First-principles data

Formula & Space group & System & Functional & Remark & Calculated electronic band gap [eV] & experiment \\
\hline
CuBa$_2$Se$_3$ & Immm & - & HISS & - & 0.00 & - \\
Au$_5$AgPt$_2$ & I4/mmm & -3% [110] uniaxial strain, lateral dimensions fixed & r2SCAN+rVV10 & - & 0.00 & - \\
Co$_2$RuScC & P4/mmm & - & PBEsol+SOC & - & 0.00 & - \\
GeSbSe$_3$ & R-3 & - & optPBE-vdW & doubtful: the gap is so narrow that the bands may be crossed or inverted & 0.13 & - \\
CdSe & P3$_2$21 & - & vdW-DF3-opt1 & - & 0.31 & CdSe (P63mc): band gap 1.7 eV (300 K) \\
ZnMg$_2$N$_2$ & C2/m & - & r2SCANh & - & 1.70 & - \\
SbF$_3$ & Cmcm & - & DD-RSH-CAM+SOC & - & 6.79 & SbF3 (Ama2): optical gap 4.3 eV (UV-vis-NIR absorption edge) \\
Al6AsSb5 & P3m1 & - & HSE06 & - & 1.11 & - \\
PbMgS$_2$ & C2/m & - & GW (G₀W₀@r2SCAN) & - & 1.76 & - \\
Cs2ZnH4 & I4/mmm, #139 & - & DD-r2SCANH & - & 3.39 & - \\
gamma-Mg$_2$GeO$_4$ & - & (001) biaxial strain, ε = -1% & DD-r2SCANH & - & 7.17 & Mg2GeO4 (spinel, Fd-3m): optical gap 5.1 eV (film, spectroscopic ellipsometry) \\
VTaLa$_2$O$_8$ & I-4m2 & - & HSE06 & - & 5.05 & - \\